DFT results

[DFT-HSE06] BeCd2Zn5Se8 (R3m): D_calc = 5.206 g cm⁻³, ⟨dNN⟩ = 2.444 Å, length of lattice vector a = 4.051 Å, lattice parameter c = 80.27 Å, average distance from the Se site to its 4 nearest neighbors = 2.494 Å
[DFT-r2SCAN] Cd₂CuInS₄ (I4̄2m): D_calc = 4.750 g cm⁻³, ⟨dNN⟩ = 2.398 Å, length of lattice vector a = 5.680 Å, lattice parameter c = 11.52 Å, average distance from the Cd site to its 4 nearest neighbors = 2.540 Å
[DFT-r2SCAN] RuPdNi₂Si₂ (P4mm): D_calc = 8.620 g cm⁻³, ⟨dNN⟩ = 2.329 Å, length of lattice vector a = 3.471 Å, lattice parameter c = 6.093 Å, average distance from the Ru site to its 13 nearest neighbors = 2.748 Å
[DFT-PBEsol] Si₃Sn (C2/m): D_calc = 3.633 g cm⁻³, ⟨dNN⟩ = 2.411 Å, length of lattice vector a = 14.91 Å, cell length b = 4.021 Å, lattice parameter c = 6.942 Å, angle β between the conventional lattice vectors a and c = 117.0 degrees
[DFT-r2SCAN] SrCa₅S₆ (C2/m): D_calc = 2.786 g cm⁻³, ⟨dNN⟩ = 2.837 Å, length of lattice vector a = 7.052 Å, cell length b = 12.21 Å, lattice parameter c = 7.050 Å, angle β between the conventional lattice vectors a and c = 109.5 degrees
[DFT-r2SCAN] D019 MoRh3 (P63/mmc): D_calc = 12.00 g cm⁻³, ⟨dNN⟩ = 2.680 Å, length of lattice vector a = 5.461 Å, lattice parameter c = 4.336 Å, average distance from the Mo site to its 12 nearest neighbors = 2.705 Å; vs expt.: a = 5.456, c = 4.35 Å
[DFT-r2SCAN] Ni7Cu (Fm-3m): D_calc = 9.286 g cm⁻³, ⟨dNN⟩ = 2.466 Å, length of lattice vector a = 6.975 Å, average distance from the Ni site to its 12 nearest neighbors = 2.466 Å
[DFT-r2SCAN] Pd₅SiP (P4/mmm): D_calc = 9.655 g cm⁻³, ⟨dNN⟩ = 2.508 Å, length of lattice vector a = 3.883 Å, lattice parameter c = 6.742 Å, average Pd-site bond length (first coordination sphere) = 2.706 Å